With BLYP, we obtain for palladium silicide (Pd2Si) (space group Fm-3m, No. 225) (+1% biaxial strain parallel to (001)) a lowest q = 0 optical phonon frequency ν_opt (minus sign if imaginary) of 147.0 cm-1.
With rVV10, we obtain for SnPBr (space group P3m1, No. 156) (lattice fixed to that of SnAsBr) a lowest q = 0 optical phonon frequency ν_opt (minus sign if imaginary) of 20.97 cm-1.
Calculations on 2H-GaAs with DFT (PBE) yield a lowest q = 0 optical phonon frequency ν_opt (minus sign if imaginary) of 56.13 cm-1.
With DFT (PBEsol), we obtain for Pb2SSe (space group R-3m) (+4.5% biaxial strain in the (0001) plane) a lowest q = 0 optical phonon frequency ν_opt (minus sign if imaginary) of -36.50 cm-1.
With MACE-MPA-0 (machine-learned potential), we obtain for lithium titanium selenide (LiTi2Se4) (space group Fd-3m, No. 227) a lowest q = 0 optical phonon frequency ν_opt (minus sign if imaginary) of -36.31 cm-1.
Calculations on AgAu2 (space group Immm) (-3% biaxial strain in the (001) plane) with PET-OMat-S (machine-learned potential) yield a lowest q = 0 optical phonon frequency ν_opt (minus sign if imaginary) of 67.46 cm-1.
With DFT (PBEsol), we obtain for Sn2CSi (space group P2_1/m, No. 11) a lowest q = 0 optical phonon frequency ν_opt (minus sign if imaginary) of 53.88 cm-1.
Calculations on ilmenite NaSbO3 (space group R-3) (+0.5% biaxial strain in the (0001) plane) with DFT (PBEsol) yield a lowest q = 0 optical phonon frequency ν_opt (minus sign if imaginary) of 150.3 cm-1, an average ε_∞ of 3.328, a direction-averaged n(0) of 1.824 and a birefringence (n_e − n_o) of -0.233. Experiment gives unstrained NaSbO3 (R-3) a refractive index of 1.75 (powder, commercial grade, about 95% pure) and a size of the birefringence of 0.21 (at 589 nm, optically negative, rotary compensator).